Simulation summary

Q: What does MS2 give for Y₂O₂Te (I4/mmm)?
A: The calculated Eg is 1.19 eV.

Q: What does DFT-PBE give for BaAl₂HfO₆ (P4/mmm) (P = 7.5 GPa)?
A: The calculated Eg is 2.08 eV.

Q: What does mBJ give for Mn₂ZrTiO₆ (R3) (under biaxial strain of +1.2% in the (0001) plane) (remark: not the ground state)?
A: The calculated Eg is 1.37 eV.

Q: What does DFT (LDA) give for MgCdZn₂O₄ (Pm) (uniaxial [010] strain of +1.2%)?
A: The calculated Eg is 0.70 eV.

Q: What does HSE06@PBE give for Na₃NbO₈ (I4̄2m)?
A: The calculated Eg is 5.12 eV.

Q: What does DFT (LDA) give for Ti₄ZrSe₁₀ (P3̄m1)?
A: The calculated Eg is 0.00 eV.

Task: estimate the DFT-PBEsol result for Ca₃BN₂Br₃ (R32) (under biaxial strain of +2% in the (0001) plane).
Answer: calculated Eg 3.17 eV

Q: What does DFT-PBEsol give for GeSc₂Se₂Te₂ (I4̄m2) (P = 3 GPa)?
A: The calculated Eg is 0.00 eV.

Task: estimate the GW (G₀W₀@PBE) result for InGaP₂ (P3m1) (under biaxial strain of +0.8% in the (0001) plane).
Answer: calculated Eg 1.18 eV
In the lab, InGaP2 (phase not stated) shows a band gap of 1.83 eV (p-type layer in tandem cell).

Q: What does DFT (LDA) give for 2H delafossite AgInO₂ (remark: doubtful: the gap is so narrow that the bands may be crossed or inverted)?
A: The calculated Eg is 0.07 eV.
In the lab, AgInO2 (R-3m) shows a band gap of 2.0 eV.

Task: estimate the HSE06@PBE result for Ga₂PCl (Pmn2₁).
Answer: calculated Eg 0.65 eV

Task: estimate the DFT-r2SCAN result for Ga₂PAs (Cm).
Answer: calculated Eg 1.63 eV
Measurements on Ga2PAs (alloy, F-43m) find a band gap of 2.0 eV (300 K).

Task: estimate the HSE06@PBE result for Ge2SiN4 (Pm) (+2% uniaxial strain along [010], other dimensions held).
Answer: calculated Eg 4.39 eV

Task: estimate the GW (G₀W₀@PBE) result for SnGeO₄ (Cmmm) (under biaxial strain of -0.5% in the (001) plane).
Answer: calculated Eg 2.72 eV

Q: What does WC give for BaSrTi2O6 (Amm2)?
A: The calculated Eg is 1.84 eV.
Experimentally, Ba0.5Sr0.5TiO3 (alloy, Pm-3m) has an optical gap of 3.96 eV (film).

Task: estimate the DFT (LDA) result for MgNiCr₄O₈ (F4̄3m) (+3.6% (111) biaxial strain, out-of-plane dimension fixed).
Answer: calculated Eg 0.00 eV

Task: estimate the r2SCANh result for NaAsF₆ (Fm3̄m).
Answer: calculated Eg 6.97 eV

Task: estimate the PBE0@PBE result for MgSnO₃ (R3c).
Answer: calculated Eg 4.72 eV
In experiments on MgSnO3 (phase not stated), the optical gap is 3.38 eV (film, direct allowed, spray-deposited from 1:1 Mg:Sn solution, annealed at 500 C, Tauc plot).

Task: estimate the HSE06@PBE result for Ga₇AlAs₈ (Pm).
Answer: calculated Eg 1.32 eV

Task: estimate the HSE03 result for a 2D sheet of InGaSSe (uniaxial strain εxx = +2%, x ∥ shortest lattice vector).
Answer: calculated Eg 1.93 eV

Task: estimate the DFT-PBE result for MoP (P-6m2) (+2.25% shear strain between [1-100] and [11-20]).
Answer: calculated Eg 0.00 eV
In experiments on unstrained MoP (P-6m2), the band gap is 0 eV (a metal, no gap).

Q: What does r2SCAN+D3(BJ) give for AlSb (F4̄3m)?
A: The calculated Eg is 1.49 eV.
Experiment gives AlSb (F-43m) a band gap of 1.6 eV.

Task: estimate the PBE+U result for cubic perovskite PbHfO₃.
Answer: calculated Eg 2.45 eV
Measurements on PbHfO3 (perovskite, Pbam) find a band gap of 3.4 eV (optical measurement).

Task: estimate the DFT-HSE06 result for MgTa₂O₆ (P4₂/mnm).
Answer: calculated Eg 4.39 eV
Measurements on it find a band gap of 4.28 eV (absorption edge in optical transmission).